PBE run on Pb3CdS4 in R-3m, (11-20) face, 6.1 Å thick film finished: conduction band minimum below the vacuum level = 4.32 eV
PBE run on Hf3SeS5, sheet finished: conduction band minimum below the vacuum level = 5.05 eV
revPBE run on ordered Ga0.5Al0.5Sb in R3m, (11-20) face, 6.6 Å thick film finished: conduction band minimum below the vacuum level = 4.40 eV
WC run on CuPt-ordered InSb0.5As0.5, (11-20) face, 6.7 Å thick film finished: conduction band minimum below the vacuum level = 4.39 eV
PBEsol run on Al3As2Sb in P3m1, (11-20) surface, 8.3 Å film finished: conduction band minimum below the vacuum level = 4.32 eV
PBEsol+D3(BJ) run on H3OF in Pnma, sheet, layer number N = 1 finished: conduction band minimum below the vacuum level = 1.64 eV
PBE run on GeSSe, neutral Se antisite on the S site in a sheet, 48 atoms/cell (remark: doubtful) finished: conduction band minimum below the vacuum level = 5.90 eV
PBEsol run on BaPbH6 in R-3m, (11-20) face, 10.9 Å thick film finished: conduction band minimum below the vacuum level = 4.50 eV
optB88-vdW run on BiSbSTe2 in R3m, sheet, layer number N = 1 (remark: doubtful) finished: conduction band minimum below the vacuum level = 4.13 eV
r2SCAN run on YPb2TaO6 in Amm2, (010) face, 12.4 Å thick film finished: conduction band minimum below the vacuum level = 3.07 eV
rev-vdW-DF2 run on 2H-WS2 in P63/mmc, sheet, 3L finished: conduction band minimum below the vacuum level = 4.24 eV; vs measured: WS2 (R3m): electron affinity = 3.62 eV (film, 1 layer, inverse photoemission with UPS)
LDA run on ordered Ge0.8Si0.2 in C2/m, (100) face, 5.7 Å slab, dangling bonds saturated with H finished: conduction band minimum below the vacuum level = 3.50 eV
PBE run on AlN, sheet finished: conduction band minimum below the vacuum level = 2.43 eV
r2SCAN+D4 run on cubic Na3SbSe4 in I-43m, (001) face, 7.4 Å thick film finished: conduction band minimum below the vacuum level = 4.26 eV
PBE run on ordered Sn0.25Si0.75 in P-3m1, (10-10) face, 3.5 Å slab, dangling bonds saturated with H finished: conduction band minimum below the vacuum level = 3.57 eV
PBE+D3(BJ) run on CaCdBr4 in P2/m, sheet, layer number N = 1 finished: conduction band minimum below the vacuum level = 3.99 eV
WC run on α-cristobalite SiO2 in P41212, (001) surface, 7.0 Å film finished: conduction band minimum below the vacuum level = 4.42 eV; vs measured: SiO2 (amorphous): electron affinity = 0.9 eV (298 K)
LDA run on Li2ZrF6 in P-31m, (10-10) surface, 17.2 Å film finished: conduction band minimum below the vacuum level = 2.25 eV
PBEsol run on ZnInAlO4 in R3m, (11-20) surface, 8.2 Å film finished: conduction band minimum below the vacuum level = 4.38 eV
PBEsol run on SrHBr in P4/nmm, (100) surface, 10.5 Å film finished: conduction band minimum below the vacuum level = 1.53 eV
HSE06@PBE run on HgAs2O6 in P-31m, (11-20) face, 9.9 Å thick film finished: conduction band minimum below the vacuum level = 5.06 eV
PBE+D3(BJ) run on rock-salt ZnO in Fm-3m, (001) surface, 6.4 Å film finished: conduction band minimum below the vacuum level = 4.36 eV; vs measured: ZnO (P63mc): electron affinity = 4.3 eV
PBE+rVV10L run on 1T-SnSSe, sheet, layer number N = 1 (remark: doubtful) finished: conduction band minimum below the vacuum level = 5.39 eV
PBE run on CdGeCl6, sheet finished: conduction band minimum below the vacuum level = 4.94 eV